Computed values

## Bi2DyO4Cl (space group P4/mmm, #123)
r2SCANh results
remark: 4f levels left out
calculated minimum vertical gap between the valence and conduction bands: 2.82 eV
bandgap calculated with spin–orbit coupling (SOC): 2.32 eV

## Hf5TaC6 (space group C2/m), (131) surface
DFT (r2SCAN) results
surface energy: 1.79 J m-2

## Zr8C3N2 (space group R-3m, #166)
DFT (r2SCAN) results
bulk modulus: 166 GPa

## strontium iron palladium oxide Sr2FePdO6 (space group R-3, #148)
r2SCAN+U results
remark: without scattering by electrons or spins; metallic, and in good metals electrons carry most of the heat; the lattice part leaves out scattering by electrons, so may be too high
a-axis lattice thermal conductivity κ_lat at 300 K (r2SCAN+U, phonon BTE): 1.56 W m-1 K-1
lattice thermal conductivity along the b axis at 300 K (BTE, r2SCAN+U): 1.56 W m-1 K-1
r²SCAN+U Boltzmann transport lattice thermal conductivity κ_lat along [001] at 300 K: 1.72 W m-1 K-1
lattice thermal conductivity along the most conductive direction at 300 K (BTE, r2SCAN+U): 1.72 W m-1 K-1
average κL at 300 K without isotope scattering (r2SCAN+U, phonon BTE): 1.62 W m-1 K-1

## stannite Cu2ZnGeSe4 (space group I-42m)
DFT (r2SCAN) results
E_form: -0.43 eV atom⁻¹

## intermetallic SrAg2In3 (space group C2/m, #12)
DFT (r2SCAN) results
bulk modulus: 54 GPa

## intermetallic CaCuIn5 (space group P4/mmm, #123)
DFT (r2SCAN) results
ρ: 6.81 g/cm^3
formation energy ΔEcp relative to the most competing phases: 34 meV atom⁻¹
crystal binding energy relative to isolated atoms: 2.82 eV atom⁻¹
DOS at EF: 0.38 per eV per atom

## In6TeO12 (space group R-3, #148)
derived from AMSET without the carriers' screening of phonons (r2SCAN's bands fitted to HSE06's, with spin-orbit coupling), and from the phonons' Boltzmann equation (r2SCAN) results
peak n-type ZT at 900 K with the lattice thermal conductivity scaled from 300 K: 0.1187

## (110)-oriented η-carbide Fe3W3C surface
DFT (r2SCAN) results
surface energy: 3.00 J m-2

## TeSe2 (space group P-3m1, #164)
r2SCAN+rVV10 results
volume per atom: 27.4 A^3/atom

## cadmium telluride CdTe, temperature: 300
hybrid DFT (HSE06) results
lattice thermal conductivity along the c axis at 300 K (BTE, HSE06): 6.81 W m-1 K-1
relative increase in HSE06 κph at T = 300 K with all elements monoisotopic: 1.86 %
experimental value: thermal conductivity = 0.06 W/(cm K), or 6 W/(m K) (298 K, approximate value)

## Mg3TeSe2 (space group Cc, #9)
r2SCAN+rVV10 results
ρ: 3.51 g/cm^3
formation energy ΔEcp relative to the most competing phases: 27 meV atom⁻¹
crystal binding energy relative to isolated atoms: 3.52 eV atom⁻¹

## (10-1)-oriented double perovskite WCa3O6 surface
r2SCAN+rVV10 results
surface energy: 1.34 J m-2

## PbSb2O6-type CaSb2O6, temperature: 300, mass of: Sb, mass: 209.0
Boltzmann equation in r2SCAN, with Sb's mass set to 209 results
average lattice thermal conductivity at 300 K (BTE, r2SCAN) with the atomic mass of one element changed: 11.53 W m-1 K-1
largest eigenvalue of κ_lat (r2SCAN, phonon BTE, T = 300 K, one element's mass altered): 14.41 W m-1 K-1
minimum over directions of the lattice thermal conductivity κl at 300 K from r2SCAN Boltzmann transport with mass substitution on one element: 5.77 W m-1 K-1
lattice thermal conductivity anisotropy κ_max/κ_min at 300 K with one element's mass changed (BTE, r2SCAN): 2.50
orientationally averaged lattice thermal conductivity κl at 300 K with monoisotopic elements and mass substitution on one species (Peierls–Boltzmann equation, r2SCAN): 11.68 W m-1 K-1
mean relative phonon linewidth at 300 K (BTE, r2SCAN, one element's mass changed): 0.90 %

## KYCu2P2 (space group P-3m1)
r2SCAN+rVV10 results
modulus of elasticity in shear: 44 GPa
tensile modulus: 107 GPa

## (010)-oriented HfAsTe surface (space group Immm, #71)
r2SCAN+rVV10 results
surface energy: 0.75 J m-2

## strontium gallium oxide Sr3Ga2O6 (space group I4/mmm, #139)
DFT (r2SCAN) results
E_form: -2.65 eV atom⁻¹

## AlCuOTe (space group P4/nmm, #129)
DFT (r2SCAN) results
volume per atom: 15.8 A^3/atom

## GaAg2BS4 (space group I-4, #82)
derived from AMSET without the carriers' screening of phonons (r2SCAN's bands fitted to HSE06's, with spin-orbit coupling), and from the phonons' Boltzmann equation (r2SCAN) results
peak n-type ZT at 600 K with the lattice thermal conductivity scaled from 300 K: 0.44

## intermetallic Y3Co8Sn4 (space group P6_3mc, #186)
DFT (r2SCAN) results
remark: the magnetic order is undecided
magnetic moment per atom: 0.00 Bohr magnetons per atom
experimental value: saturation moment per atom = 0.1693 μB (polycrystal, 2 K, isothermal magnetisation)

## (201)-oriented intermetallic Ba8CuIn2 surface (space group C2/m, #12)
r2SCAN+rVV10 results
work function φ: 2.35 eV

## intermetallic Pt6AuSn (space group Fm-3m, #225)
DFT (r2SCAN) results
modulus of elasticity in shear: 44.3 GPa
tensile modulus: 125 GPa

## intermetallic Sc2ZrAg (space group Fm-3m, #225)
DFT (r2SCAN) results
E_form: 0.05 eV atom⁻¹

## MgSiO3 (space group Pm-3m, #221)
DFT (r2SCAN) results
electron effective mass for density of states calculations: 0.46 m0
m*_DOS,h: 5.96 m0
smallest splitting between the lowest and next conduction bands near the conduction band minimum: 2.63 eV
smallest principal value of the conduction-band effective mass tensor: 0.47 m0
effective electron mass mn* in the direction of largest mass: 0.47 m0
energy separation between the CBM and the opposite-spin conduction band edge: 0.00 eV